DFT results

BaLaY3Si3O13 (space group P-1, #2); HSE06; largest principal value of the lattice thermal conductivity tensor at 300 K (HSE06) 2.02 W/(m·K)
Sr2CaHf2Ta2O12 (space group P1), temperature: 300; HSE06; largest principal value of the lattice thermal conductivity tensor at 300 K (HSE06) 2.74 W/(m·K); directionally averaged lattice thermal conductivity κL of the isotopically pure crystal at 300 K from the HSE06 phonon BTE 2.48 W/(m·K); relative contribution of four-phonon processes to the scattering of heat-carrying modes at 300 K, from the Boltzmann transport equation with HSE06 17.3 %; mean free path above which phonons carry half of the heat at 300 K (Boltzmann transport, HSE06) 8.3 nm; lattice thermal conductivity κa at 300 K (Boltzmann transport, HSE06 hybrid functional) 2.66 W/(m·K); lattice thermal conductivity κb at 300 K from HSE06 BTE calculations 2.11 W/(m·K)
BaLa4Si3O13 (space group P63, #173), temperature: 300; HSE06; largest principal value of the lattice thermal conductivity tensor at 300 K (HSE06) 1.48 W/(m·K); directionally averaged lattice thermal conductivity κL of the isotopically pure crystal at 300 K from the HSE06 phonon BTE 1.47 W/(m·K); relative contribution of four-phonon processes to the scattering of heat-carrying modes at 300 K, from the Boltzmann transport equation with HSE06 20.1 %; mean free path above which phonons carry half of the heat at 300 K (Boltzmann transport, HSE06) 18.8 nm; lattice thermal conductivity κa at 300 K (Boltzmann transport, HSE06 hybrid functional) 1.45 W/(m·K); lattice thermal conductivity κb at 300 K from HSE06 BTE calculations 1.45 W/(m·K)
CaNb2O6 (calcium metaniobate) (space group Pbcn, #60); HSE06; largest principal value of the lattice thermal conductivity tensor at 300 K (HSE06) 5.58 W/(m·K)
CrVO4-type indium phosphate; HSE06; largest principal value of the lattice thermal conductivity tensor at 300 K (HSE06) 11.66 W/(m·K)
Mg3V2O8 (magnesium orthovanadate) (space group R-3m, #166); HSE06; largest principal value of the lattice thermal conductivity tensor at 300 K (HSE06) 8.38 W/(m·K)
TlBaMg3V3O12 (space group Imma, #74); HSE06; largest principal value of the lattice thermal conductivity tensor at 300 K (HSE06) 1.63 W/(m·K)
TiSn3O8 (space group Immm, #71); HSE06; largest principal value of the lattice thermal conductivity tensor at 300 K (HSE06) 25.98 W/(m·K)
scheelite SrWO4 (space group I41/a), temperature: 300; HSE06; largest principal value of the lattice thermal conductivity tensor at 300 K (HSE06) 2.61 W/(m·K); directionally averaged lattice thermal conductivity κL of the isotopically pure crystal at 300 K from the HSE06 phonon BTE 2.61 W/(m·K); relative contribution of four-phonon processes to the scattering of heat-carrying modes at 300 K, from the Boltzmann transport equation with HSE06 7.6 %; mean free path above which phonons carry half of the heat at 300 K (Boltzmann transport, HSE06) 15.0 nm; lattice thermal conductivity κa at 300 K (Boltzmann transport, HSE06 hybrid functional) 2.61 W/(m·K); lattice thermal conductivity κb at 300 K from HSE06 BTE calculations 2.61 W/(m·K); vs experiment: thermal conductivity = 3.133 W/(m K) (in the basal plane, 303.15 K, laser flash diffusivity with DSC specific heat)